r2SCAN predicts that GdPd3P (space group P4/nmm, no. 129) (remark: the magnetic order is undecided) has a maximum atomic magnetic moment μ_max of 7.04 μ_B, a magnetization of 0.95 T, a magnitude of the spin polarization at the Fermi level of 14 % and a magnetic energy difference ΔE = E_other − E_FM (lowest-energy other order) of 3 meV per magnetic atom.
r2SCAN+rVV10 gives CsCl-type FeRh a maximum atomic magnetic moment μ_max of 3.42 μ_B, a magnetization of 1.94 T, a magnitude of the spin polarization at the Fermi level of 82 % and a magnetic energy difference ΔE = E_other − E_FM (lowest-energy other order) of 25 meV per magnetic atom. As measured, it has an ordered moment of 3 μB (CsCl structure, for Fe, neutron scattering) and a saturation moment per atom of 1.85 μB (CsCl-type, polycrystal, 52.0 at.% Rh; high-temperature ferromagnetic phase, extrapolated to 0 K, magnetization).
r2SCAN+rVV10 gives Ti4Bi2H (space group I4/mmm, no. 139) a maximum atomic magnetic moment μ_max of 0.27 μ_B, a magnetization of 0.00 T, a magnitude of the spin polarization at the Fermi level of 0.0 % and a magnetic energy difference ΔE = E_other − E_FM (lowest-energy other order) of -4 meV per magnetic atom.
r2SCAN gives Rb7GdO5 (space group P1, no. 1) (remark: the magnetic order is undecided) a maximum atomic magnetic moment μ_max of 6.80 μ_B, a magnetization of 0.25 T and a magnetic energy difference ΔE = E_other − E_FM (lowest-energy other order) of 0.0 meV per magnetic atom.
r2SCAN gives Ba2IrPt2 (space group Cmce) (remark: the magnetic order is undecided) a maximum atomic magnetic moment μ_max of 0.30 μ_B, a magnetization of 0.04 T, a magnitude of the spin polarization at the Fermi level of 31 % and a magnetic energy difference ΔE = E_other − E_FM (lowest-energy other order) of -1 meV per magnetic atom.
r2SCAN gives Sr3EuRhO6 (space group R-3c, no. 167) a maximum atomic magnetic moment μ_max of 6.05 μ_B, a magnetization of 0.00 T and a magnetic energy difference ΔE = E_other − E_FM (lowest-energy other order) of -3 meV per magnetic atom.
HSE06+D3 predicts that NbBrCl (space group R-3, no. 148) has a maximum atomic magnetic moment μ_max of 0.20 μ_B, a magnetization of 0.06 T and a magnetic energy difference ΔE = E_other − E_FM (lowest-energy other order) of 0.0 meV per magnetic atom.
r2SCAN predicts that Co2Ni3Ga4 (space group P-31m, no. 162) has a maximum atomic magnetic moment μ_max of 1.83 μ_B, a magnetization of 0.03 T, a magnitude of the spin polarization at the Fermi level of 7 % and a magnetic energy difference ΔE = E_other − E_FM (lowest-energy other order) of -24 meV per magnetic atom.